Computed values

Q: What does LDA give for Cu2HgSiTe4 [C2]?
A: The average volume per atom is 27.1 Å^3/atom.

Q: What does PBEsol give for cubic ordered Ba0.5Sr0.5TiO3 [Fm-3m, No. 225]?
A: The average volume per atom is 12.3 Å^3/atom.

Q: What does PBE give for hexagonal ZnSe (+1% biaxial strain in the (0001) plane)?
A: The average volume per atom is 24.0 Å^3/atom.
In the lab, unstrained ZnSe (P63mc) shows a volume of 22.39 Å³/atom (diffraction).

Q: What does PET-OMAD-S+D3(BJ) (machine-learned potential) give for low quartz (SiO2) (at 5 GPa)?
A: The average volume per atom is 11.1 Å^3/atom.
In the lab, SiO2 (P3221) at ambient pressure shows a volume of 12.55 Å³/atom (diffraction).

Task: estimate the MACE-MPA-0 (machine-learned potential) result for tetragonal VMnLa2O6 [P4/mmm, No. 123].
Answer: average volume per atom 12.4 Å^3/atom

Q: What does PBEsol give for wurtzite GaSb (-1% biaxial strain in the (0001) plane)?
A: The average volume per atom is 28.1 Å^3/atom.

Q: What does PBE give for orthorhombic SnPbAl2O6 [Pmm2, No. 25]?
A: The average volume per atom is 18.6 Å^3/atom.

Q: What does SevenNet-0+D3(BJ) (machine-learned potential) give for monoclinic ZnCaCl4 [P2/m, No. 10]?
A: The average volume per atom is 24.2 Å^3/atom.

Task: estimate the PBE result for rhombohedral ordered YSc0.5In0.5N2 [R3m, No. 160] (+0.5% biaxial strain in the (11-20) plane).
Answer: average volume per atom 13.6 Å^3/atom

Q: What does optB88-vdW give for cubic K3Sb?
A: The average volume per atom is 37.0 Å^3/atom.
Experimentally, it has a volume of 38.29 Å³/atom (diffraction).

Task: estimate the rev-vdW-DF2 result for hexagonal ScHO2 [P63/mmc, No. 194].
Answer: average volume per atom 10.1 Å^3/atom

Q: What does r²SCAN give for WCoCuAl [P4mm] (-1% uniaxial strain along [100])?
A: The average volume per atom is 12.6 Å^3/atom.